We ran PBEsol on tetragonal BaScGeF (P4/nmm, No. 129) (same cell size and shape as BaAlGeF) (remark: without LO-TO splitting) and found that its highest-frequency Γ mode without LO–TO splitting is 284 cm⁻¹.
We ran r2SCAN on monoclinic K$_{2}$CaCl$_{4}$ (C2/m, No. 12) (+2% biaxial strain in (010), no Poisson relaxation) and found that its average distance from each atom to its closest neighbor is 2.882 angstrom, its shortest K–neighbor distance in the first coordination shell is 3.230 angstrom and its distance from potassium to the furthest atom in its first coordination sphere is 3.671 angstrom.
When monoclinic Mg$_{2}$HfTiN$_{4}$ (P2/m, No. 10) is calculated with PBEsol, the directional harmonic mean hole mass ⟨1/m$_{h}$*⟩⁻¹ is 0.431 m0, the arithmetic mean of the Voigt and Reuss shear moduli is 150.3 GPa, the E$_{Hill}$ is 361.1 GPa, the Poisson's ratio (Hill) is 0.201 and the polycrystalline longitudinal sound velocity is 7.814 km s⁻¹.
When monoclinic Bi$_{2}$Te$_{5}$ (C2/m, No. 12) is calculated with rev-vdW-DF2, the E$_{form}$ is -0.04 eV/atom.
We ran CAM-B3LYP on tetragonal AuIn$_{2}$SbTe$_{2}$ (I$\bar{4}$m2, No. 119) and found that its computed direct band gap is 2.082 eV.
We ran LDA on monoclinic BiPTe$_{2}$I$_{2}$ (Pm, No. 6) and found that its E$_{form}$ is -0.31 eV/atom.
We ran r2SCAN on hexagonal ScAlCO (P6$_{3}$mc, No. 186) (+1.6% [1$\bar{1}$00] uniaxial strain) and found that its volume per atom is 11.8 Å^3/atom. Experimentally, unstrained ScAlCO (R-3m) has a volume of 11.55 Å³/atom (293 K, diffraction).
We ran PBEsol on K3Ta2NbO9 (Cmmm) (remark: without LO-TO splitting) and found that its highest-frequency Γ mode without LO–TO splitting is 863 cm⁻¹.
When Sr2AgCd (Amm2) (on the lattice of Sr2AgZn) is calculated with r2SCAN, the lowest zone-center optical phonon frequency (negative if imaginary) is 69.00 cm⁻¹.
When cubic ZrRh$_{2}$ (Fd$\bar{3}$m, No. 227) (same cell size and shape as ZrCo$_{2}$) is calculated with r2SCAN, the average DOS within approximately ±0.2 eV of the Fermi level is 0.824 states/eV per atom.
We ran r2SCAN on CoSi (Pnma) and found that its lattice parameter a is 5.250 angstrom, its b-axis length is 2.893 angstrom, its c-axis length is 5.979 angstrom, its mass density is 6.365 g cm⁻³, its average distance from each atom to its closest neighbor is 2.265 angstrom and its shortest Co–neighbor distance in the first coordination shell is 2.265 angstrom. In the lab, CoSi (B20, P213) shows a density of 6.5 g/cm³.
We ran vdW-DF3-opt1 on trigonal Zr$_{3}$S$_{5}$Te (P3m1, No. 156) and found that its average DOS within approximately ±0.2 eV of the Fermi level is 0.218 states/eV per atom.
When LiO2 (P21/c) is calculated with WC (remark: doubtful: it relaxed to a cell whose proportions differ from the given one's by over 8%), the computed direct band gap is 0.245 eV.
We ran r2SCAN+D3(BJ) on MgCdZn2Te4 (I-42m) (remark: doubtful: it includes the strain energy of another functional's geometry) and found that its E$_{form}$ is -0.64 eV/atom.
When monoclinic CdHg$_{3}$TeSe$_{3}$ (Cm, No. 8) is calculated with HISS, the volume per atom is 30.1 Å^3/atom.
We ran r2SCAN on tetragonal SrLa$_{2}$S$_{2}$F$_{4}$ (I4/mmm, No. 139) and found that its lowest zone-center optical phonon frequency (negative if imaginary) is 73.18 cm⁻¹.
When tetragonal W$_{2}$RhCo (I4/mmm, No. 139) is calculated with MACE-MPA-0 (machine-learned potential), the elastic tensor component C$_{44}$ is 162.2 GPa and the Poisson's ratio (Hill) is 0.306.
We ran MACE-MPA-0+D3(BJ) (machine-learned potential) on monoclinic Cu$_{2}$ZnIn$_{2}$Se$_{5}$ (Cm, No. 8) (same cell size and shape as Cu$_{2}$CdIn$_{2}$Se$_{5}$) (remark: without LO-TO splitting) and found that its highest-frequency Γ mode without LO–TO splitting is 216 cm⁻¹.
When cubic LaSn$_{3}$P$_{4}$ (Pm$\bar{3}$m, No. 221) is calculated with r2SCAN, the computed band-gap energy is 0.00 eV.
When tetragonal MgNiPd$_{2}$ (P4/mmm, No. 123) is calculated with HSE06, the volume per atom is 14.0 Å^3/atom.
When ScTaO4 (I-4m2) (-1.5% uniaxial strain along [001]) is calculated with PET-OMAD-S (machine-learned potential), the lowest zone-center optical phonon frequency (negative if imaginary) is 104.4 cm⁻¹, the mean κ$_{lat}$ (T = 300 K) is 13.04 W m-1 K-1, the κ$_{L}$ perpendicular to c at 300 K is 17.34 W m-1 K-1, the c-axis κ$_{lat}$ at 300 K is 4.437 W m-1 K-1 and the orientation-averaged phonon thermal conductivity at 300 K for isotopically pure material is 13.04 W m-1 K-1.
When InGa5As6 (P31m) is calculated with HSE06, the computed band-gap energy is 1.10 eV.
We ran PBEsol on alpha-LiFeO2-type lithium indium oxide and found that its lowest zone-center optical phonon frequency (negative if imaginary) is 125.6 cm⁻¹.
We ran PBEsol+D3 on hexagonal BBr$_{3}$ (boron tribromide) (P6$_{3}$/m, No. 176) (at p = 1 GPa) (remark: without LO-TO splitting) and found that its highest-frequency Γ mode without LO–TO splitting is 793 cm⁻¹.
When tetragonal Hf$_{4}$PtRh (P4/mmm, No. 123) is calculated with SOGGA, the volume per atom is 18.3 Å^3/atom.
When cubic Sr$_{6}$SnS$_{8}$ (Fm$\bar{3}$m, No. 225) is calculated with r2SCAN, the volume per atom is 28.5 Å^3/atom.
We ran mBJ on NaLi2MoF6 (R-3) and found that its total magnetic moment per atom is 0.30 Bohr magnetons per atom.
When vacancy-ordered double perovskite Rb2PtBr6 (Fm-3m) is calculated with PBEsol (remark: without LO-TO splitting), the highest-frequency Γ mode without LO–TO splitting is 236 cm⁻¹.
We ran r2SCAN on V10CuAg (C2/m) and found that its average DOS within approximately ±0.4 eV of the Fermi level is 1.038 states/eV per atom and its highest phonon frequency at q = 0 for the cell used in the calculation is 302.4 cm⁻¹.
We ran PET-OMat-S (machine-learned potential) on cubic HfAuCu$_{4}$ (F$\bar{4}$3m, No. 216) ((001)-plane biaxial strain: -1%) and found that its strain-induced change in total energy is 2.239 meV atom⁻¹ and its avg. in-plane stress (+ = tension) is -2.648 GPa.
We ran PET-MAD-S 1.6 (machine-learned potential) on Cu₂GeS₃TeZn (Cm) and found that its E$_{form}$ is -0.47 eV/atom.
We ran LDA on tetragonal Zr$_{2}$Ge (I4/mcm, No. 140) and found that its volume per atom is 19.0 Å^3/atom.